Q: What does PBEsol give for Mo4MnFeB4 (P4/m)?
A: The total magnetic moment per atom is 0.39 μB/atom.

Task: estimate the r2SCAN result for CaMn₂PAs (P3m1) (at 4 GPa).
Answer: total magnetic moment per atom 0.00 μB/atom

Q: What does PBEsol give for CoCu (P4/nmm)?
A: The total magnetic moment per atom is 0.81 μB/atom.

Task: estimate the r2SCAN result for Ni₂Te₃O₈ (C2/c).
Answer: total magnetic moment per atom 0.00 μB/atom

Q: What does RPBE give for EuCd₂Sb₂ (P3̄m1) (at 6 GPa)?
A: The total magnetic moment per atom is 1.40 μB/atom.
As measured, EuCd2Sb2 (trigonal layered, CaAl2Si2 type, P-3m1) at ambient pressure has a saturation moment per atom of 1.39 μB (single crystal, 1.8 K, SQUID magnetization).

Task: estimate the LDA result for NiPtF₆ (R3̄) (+0.75% biaxial strain in the (0001) plane).
Answer: total magnetic moment per atom 0.25 μB/atom
Measurements on unstrained NiPtF6 (LiSbF6 type, R-3) find a saturation moment per atom of 0.136 μB (4.2 K, magnetization vs 1/H).

Q: What does r2SCAN give for Pt4GeV (P-6m2) (+2.4% biaxial strain in the (0001) plane, other dimensions held)?
A: The total magnetic moment per atom is 0.33 μB/atom.

Q: What does r2SCAN give for Li₂MnAlF₇ (Imma)?
A: The total magnetic moment per atom is 0.00 μB/atom.

Task: estimate the LDA result for Heusler Co₂MnGa (Fm3̄m) (+4.5% uniaxial strain along [110]).
Answer: total magnetic moment per atom 1.05 μB/atom
In the lab, unstrained Co2MnGa (L21, Fm-3m) shows a saturation moment per atom of 1.01 μB (spontaneous magnetisation at 4.2 or 5 K).

Q: What does optB88-vdW give for Ru₂PtNi (P2/m) (on the lattice of Fe2PtNi)?
A: The total magnetic moment per atom is 0.00 μB/atom.

Q: What does RPBE give for CoAlCu₂ (P4mm)?
A: The total magnetic moment per atom is 0.04 μB/atom.

Task: estimate the PBE result for Ni (Fm-3m) (-1.5% biaxial strain in the (001) plane).
Answer: total magnetic moment per atom 0.65 μB/atom
Measurements on unstrained Ni (Fm-3m) find a saturation moment per atom of 0.6 μB (bulk).

Task: estimate the r2SCAN result for FeVCrO₄ (Imma).
Answer: total magnetic moment per atom 0.13 μB/atom

Q: What does PBE give for MnAuSb (P4/nmm)?
A: The total magnetic moment per atom is 0.00 μB/atom.

Task: estimate the PBEsol result for Ce₂MnN₂Cl₂ (I4/mmm) (+3% uniaxial strain along [001], other dimensions held) (remark: doubtful).
Answer: total magnetic moment per atom 0.23 μB/atom

Q: What does revTPSS give for VO2 (Pmc21) (on the lattice of MnO2)?
A: The total magnetic moment per atom is 0.00 μB/atom.